{"compound": "double perovskite CaO6Sr2Te", "measured": "band gap = 3.75 eV (monoclinic double perovskite, ceramic, UV-vis diffuse reflectance)", "method": "QSGW with the vertex", "vertex-corrected QSGW band gap [eV]": 7.20, "minimum vertical gap E_g,dir at the vertex-corrected QSGW level [eV]": 7.31}